DFT results

| crystal | space group | expt. | theory | computed band gap Eg [eV] |
|---|---|---|---|---|
| ZnAl2SiN4 | Pmn21 | - | DFT (r2SCAN) | 4.31 |
| chalcopyrite copper aluminum selenide | - | band gap = 2.7 eV | r2SCAN+rVV10 | 1.52 |
| NiRaO3 | No. 194 | - | hybrid DFT (HSE06) | 0.80 |
| ScSbSe | No. 129 | - | DFT (r2SCAN) | 0.00 |
| Li2Ba3ZrP4O16 | No. 2 | - | hybrid DFT (HSE06) | 5.47 |
| VMg2N2F | No. 194 | - | hybrid DFT (HSE06) | 1.33 |
| Ga2ZnSiSb4 | No. 121 | - | HSE06+D3 | 1.08 |
| LiCu3S8 | R-3 | - | DFT (r2SCAN) | 0.00 |
| LiSi3As3 | No. 62 | - | r2SCAN+rVV10 | 1.65 |
| ordered Sn0.2Si0.8 | No. 63 | - | hybrid DFT (HSE06) | 0.86 |
| CrB-type ScSi | Cmcm | band gap = 0 eV (metallic, no gap) | DFT (r2SCAN) | 0.00 |
| CuBO2 | No. 119 | - | DD-RSH-CAM with spin-orbit coupling | 4.05 |
| cuprite red copper oxide | - | band gap = 2.0 eV (cuprite) | hybrid DFT (HSE06) | 2.03 |
| MoB4 | Immm | - | DFT (r2SCAN) | 0.00 |
| Be2ZnTe3 | No. 44 | - | hybrid DFT (HSE06) | 2.64 |
| Ca3N2 | R-3c | Ca3N2 (α, anti-bixbyite, Ia-3): band gap = 1.55 eV | DFT (r2SCAN) | 1.22 |
| SnRuMn | No. 11 | - | DFT (r2SCAN) | 0.00 |
| VCuLi2Se2S2 | No. 35 | - | hybrid DFT (HSE06) | 2.00 |
| In3AsTe3 | No. 25 | - | hybrid DFT (HSE06) | 0.45 |
| InBiSi2Te6 | No. 146 | - | hybrid DFT (HSE06) | 1.30 |
| Ba2CsGeO4F | No. 140 | - | DD-RSH-CAM with spin-orbit coupling | 7.66 |
| monoclinic wolframite scandium orthoniobate | - | band gap = 4.8 eV (monoclinic wolframite-type, powder, UV-vis diffuse reflectance) | DFT (r2SCAN) | 4.00 |
| ScGaAlN3 | Cc | - | an optimally tuned hybrid with spin-orbit coupling | 4.87 |
| Ga6ZnSiAs8 | No. 216 | - | hybrid DFT (HSE06) | 0.66 |
| WTiLiO4 | No. 91 | - | r2SCAN+U | 1.75 |
| TlYCdTe3 | Cmcm | - | hybrid DFT (HSE06) | 1.96 |
| PbCs2Ge | No. 112 | - | r2SCANh | 1.55 |
| Mo2K3O7Br | No. 194 | - | hybrid DFT (HSE06) | 4.77 |
| La2ThGeNb2O12 | No. 15 | - | hybrid DFT (HSE06) | 5.32 |
| Pb4SrSe5 | No. 139 | - | hybrid DFT (HSE06) | 1.16 |
| AgCd | Pm-3m | band gap = 0 eV (metallic, no gap) | r2SCAN+rVV10 | 0.00 |
| GaGeSi3As | No. 19 | - | r2SCANh | 1.78 |